DFT results

r2SCAN+U predicts that SrCu$_2$O$_4$ (I4$_1$/amd) has a heat of formation of -1.3 eV per atom.
r2SCAN gives CsNa$_2$Be$_6$(BO$_3$)$_5$ (C2) a rigidity modulus of 42 GPa and an elastic modulus (E) of 111 GPa.
r2SCAN predicts that the (100) surface of BaSi2O5 (Pnma) has a specific surface energy of 0.5 J m-2.
HSE06, of the electrons alone, at long wavelengths gives In$_2$TiO$_5$ (Pnma) a RI of 2.138 and a n$_{max}$ − n$_{min}$ of 0.118.
strained cells' levels (r2SCAN, without spin-orbit coupling) gives Ag$_2$GaBSe$_4$ (I$\bar{4}$) (temperature: 600, bands: hse06, carriers: holes, doping: 19) a hole deformation potential of 2.1 eV.
r2SCAN predicts that Mg$_2$WO$_5$ (Cmcm) has a κ$_L$ along a at room temperature (BTE, r2SCAN) of 5.42 W/(m K), a κ$_L$ along b at room temperature (r2SCAN, phonon BTE) of 2.33 W/(m K), a κ$_L$ along c at room temperature (r2SCAN-BTE) of 2.70 W/(m K), a phonon mean free path at 50% cumulative lattice thermal conductivity at room temperature (BTE, r2SCAN) of 8.4 nm, a κ$_L$ (avg., isotopically pure, 300 K, r2SCAN-BTE) of 3.50 W/(m K) and a τ$_{4ph}$⁻¹/τ$_{tot}$⁻¹ for heat-carrying modes (r2SCAN-BTE, T = 300 K) of 18.0 %.
r2SCAN+DMFT at 600 K with no U on the anions predicts that Ti6N5 (C2/m) has a conductivity spectral weight from 0 to 0.5 eV in DMFT, normalised to its band-theory value of 100 %, a daylight transmittance of a 10 nm film of the metal from dynamical mean-field theory of 31 %, a solar-weighted absorptance of a smooth, flat surface from dynamical mean-field theory of 33.3 %, a DMFT-calculated linear absorption coefficient for 5000 nm light of 30.2 per μm, a reflectivity at 5000 nm (DMFT) of 86 % and a band gap in the paramagnetic state (DMFT optics) of 0.0 eV.
r2SCAN+rVV10 predicts that Nd2(CN2)3 (C2/m) has a heat of formation of -0.9 eV per atom.
r2SCAN gives the (10-13) surface of MgZrN2 (P3m1) (remark: may be polar) a specific surface energy of 1.8 J m-2.
r2SCAN+rVV10 gives NaTlS$_2$ (Pna2$_1$) a theoretical density of 4.36 g/cc, a decomposition energy (negative if stable) of 29 meV per atom and an E$_{coh}$ of 3.08 eV per atom.
r2SCAN+rVV10 predicts that Ti$_4$MnBi$_2$ (I4/mcm) has a heat of formation of -0.3 eV per atom.
r2SCAN gives L21 Pd$_2$TiIn(211) surface a workfunction of 4.2 eV.
r2SCAN predicts that GdScSi (I4/mmm) has a theoretical density of 5.49 g/cc, a decomposition energy (negative if stable) of -38 meV per atom, an E$_{coh}$ of 4.97 eV per atom and a DOS at the Fermi level of 0.45 per eV per atom.
r2SCAN gives the (010) surface of Li3La2Ni2 (Cmmm) (no spin) a specific surface energy of 0.5 J m-2.
an optimally tuned hybrid predicts that Tb2O2Se (P-3m1) (remark: 4f levels left out) has a theoretical band gap E$_g$ of 3.9 eV.
r2SCAN+rVV10 predicts that Co3S4 (Fd-3m) has a volume of 15 A^3/atom. Experiment gives it a volume of 14.84 Å³/atom (diffraction).
Boltzmann equation in r2SCAN predicts that TiGeO$_4$ (Cmmm) has a Wigner coherence term as a fraction of the total lattice thermal conductivity at room temperature (r2SCAN, Boltzmann transport) of 2.55 %, a κ$_{ph}$ anisotropy ratio (max/min, 300 K, r2SCAN-BTE) of 2.14, a lowest directional κ$_L$ at room temperature (r2SCAN) of 12.9 W/(m K), a mean fractional phonon linewidth at room temperature from r²SCAN Boltzmann transport calculations of 2.35 % and an average κ$_L$ at room temperature (BTE, r2SCAN) of 19.01 W/(m K).
r2SCAN predicts that UIrAl (P$\bar{6}$2m) has a rigidity modulus of 57 GPa and an elastic modulus (E) of 151 GPa.
r2SCAN+D4 predicts that WSeS (P-3m1) has a κ$_L$ along a at room temperature (BTE, r2SCAN) of 81.66 W/(m K), a κ$_L$ along b at room temperature (r2SCAN, phonon BTE) of 81.66 W/(m K), a κ$_L$ along c at room temperature (r2SCAN-BTE) of 1.86 W/(m K), a τ$_{4ph}$⁻¹/τ$_{tot}$⁻¹ for heat-carrying modes (r2SCAN-BTE, T = 300 K) of 2.0 %, a phonon mean free path at 50% cumulative lattice thermal conductivity at room temperature (BTE, r2SCAN) of 199.5 nm and a κ$_L$ (avg., isotopically pure, 300 K, r2SCAN-BTE) of 59.42 W/(m K).
HSE06 predicts that TlLaSe$_2$ (R$\bar{3}$m) has a theoretical band gap E$_g$ of 2.1 eV.
r2SCAN predicts that Mg$_2$Zr$_5$O$_{12}$(112) surface (P$\bar{1}$) has an ionization potential (IP) of 6.9 eV.
r2SCAN+rVV10 with independent particles and HSE06's gap, at 589 nm predicts that Cu$_3$TaTeS$_3$ (R3m) has an optical birefringence at λ = 589 nm (provided ħω is below the direct bandgap) of 0.130 and a n at 589 nm (for ħω < direct E$_g$) of 2.88.
r2SCAN+rVV10 gives AlSe (P63/mmc) a theoretical density of 3.52 g/cc, a decomposition energy (negative if stable) of 12 meV per atom and an E$_{coh}$ of 4.04 eV per atom.
r2SCAN+rVV10 gives Tl$_3$AsO$_4$ (P6$_3$) a theoretical density of 7.92 g/cc, a decomposition energy (negative if stable) of -80 meV per atom and an E$_{coh}$ of 3.86 eV per atom.